First-principles data

compound, space group, system, method, remark, result, experiment
B2 VRu, "Pm-3m, No. 221", -, PET-OMat-S (machine-learned potential), -, mean atomic volume 13.6 Å³ per atom, volume 13.50 Å³/atom (diffraction)
KLiNb2O6, "R32, No. 155", -, mBJ, -, computed bandgap energy 2.70 eV, -
KScSTe, "Pmm2, No. 25", -, PET-OMAD-S (machine-learned potential), -, E_f -1.26 eV per atom, -
InBr, Pm-3m, -, MACE-MPA-0 (machine-learned potential), -, mean atomic volume 33.6 Å³ per atom, InBr (Cmcm): volume 32.67 Å³/atom (diffraction)
TiReSe4, "P-6m2, No. 187", -, PBE+D3(BJ), -, total magnetic moment per atom 0.09 μB per atom, -
InGaAlAs3, "P3m1, No. 156", [11-20] axis strained uniaxially by +1.5%, PBE+D3(BJ), -, mean atomic volume 25.0 Å³ per atom, -
NiAl2, "P2_1/m, No. 11", sheared by +3.38% between the [100] and [010] axes, GGA-PBEsol, -, electronic density of states near the Fermi level (within about 0.2 eV) 0.432 states/eV per atom; E_strain 0.969 meV/atom; shear stress τ 0.743 GPa, -
ScAlN2, "P4/mmm, No. 123", [100] axis strained uniaxially by -2%, GGA-PBEsol, without LO-TO splitting, top zone-centre optical mode 626 cm-1, -